According to r²SCAN, VCo3Ni12 (space group P4/mmm) has a mean Bader basin volume V_Bader of V of 9.0 Å³, a mean Bader basin volume V_Bader of Co of 10.4 Å³ and a mean Bader basin volume V_Bader of Ni of 11.0 Å³.

According to G₀W₀@r2SCAN, Ag8SnSe6 (space group Pmn21) (on the r2SCAN structure) (remark: it relaxed far from the starting structure) has a calculated electronic band gap of 0.9 eV. As measured, it has a band gap of 0.82 eV.

At the r²SCAN level, PrAuAl (space group Pnma) shows a main component Vzz of the EFG tensor at Au of -7.56 ×10²¹ V/m², a (Vxx − Vyy)/Vzz at the Au site of 0.95, a magnitude of e²qQ/h at the Au site of 100 MHz and a highest pure quadrupole resonance frequency of gold of 57.0 MHz.

At the HSE06 level, LaRh4O8 (space group R-3m) shows a calculated electronic band gap of 0.3 eV.

At the r2SCAN+rVV10 with HSE06 band edges level, Pnnm RuAs2(010) on R3c BiAlO3(11-20) (remark: this method missed its lab check) shows a conduction band offset (RuAs2 relative to BiAlO3) of -1.08 eV.

At the r²SCAN level, the 197Au Mössbauer spectrum of YAuGa2 (space group Cmcm) shows a QS(Au) of -0.68 mm/s, a main component Vzz of the EFG tensor at Au of -5.66 ×10²¹ V/m² and a (Vxx − Vyy)/Vzz at the Au site of 0.90.

At the r²SCAN level, La2Ir3Si (space group R-3m) shows a magnitude of e²qQ/h at the Ir site of 414 MHz, a highest pure quadrupole resonance frequency of iridium of 223 MHz and a main component Vzz of the EFG tensor at Si of -0.34 ×10²¹ V/m².

At the r²SCAN level, Ti2Mn3Co (space group R-3m) shows an elastic tensor component C12 of 5.8 GPa and an elastic tensor component C13 of 0.3 GPa.

According to r2SCAN+rVV10, Ba4AuAsO (space group Cmcm) has a main component Vzz of the EFG tensor at Au of 35.9 ×10²¹ V/m², a (Vxx − Vyy)/Vzz at the Au site of 0.13, a magnitude of e²qQ/h at the Au site of 474 MHz and a highest pure quadrupole resonance frequency of gold of 238 MHz.

According to r²SCAN, HfTiMn2Ir2Al2 (space group P-4m2) has a (Vxx − Vyy)/Vzz at the Hf site of 0.13.

According to r2SCAN+rVV10, HgCdS2 (space group Pnma) has a main component Vzz of the EFG tensor at Hg of -15.6 ×10²¹ V/m², a (Vxx − Vyy)/Vzz at the Hg site of 0.79, a magnitude of e²qQ/h at the Hg site of 146 MHz and a highest pure quadrupole resonance frequency of mercury of 80.0 MHz.

At the r²SCAN level, CoAl2Cr3S8 (space group R3m) shows a Néel temperature of 157 K, a mean-field ordering temperature of 260 K, a ΘCW of -37 K and a min. magnon speed of 5.9 km/s.

At the r²SCAN level, SrZnPu2N4 (space group Cmcm) shows a magnitude of e²qQ/h at the Zn site of 10.9 MHz and a highest pure quadrupole resonance frequency of zinc of 3.11 MHz.

At the r²SCAN level, K3HgZn2F9 (space group P-3m1) shows a main component Vzz of the EFG tensor at Hg of -6.61 ×10²¹ V/m², a (Vxx − Vyy)/Vzz at the Hg site of 0.00, a magnitude of e²qQ/h at the Hg site of 61.8 MHz and a highest pure quadrupole resonance frequency of mercury of 30.9 MHz.

At the r2SCAN with HSE06 band edges level, Nb3Ga2 on InAlP2(001) (remark: this method failed its lab check) shows an n-type Schottky barrier height of 1.10 eV.

At the r2SCAN with HSE06 band edges level, the Hf(La) defect in La2Zr2O7 pyrochlore (in the growth that favours it most) (remark: further charges may be stable) shows an E_form (EF at midgap) of -0.46 eV.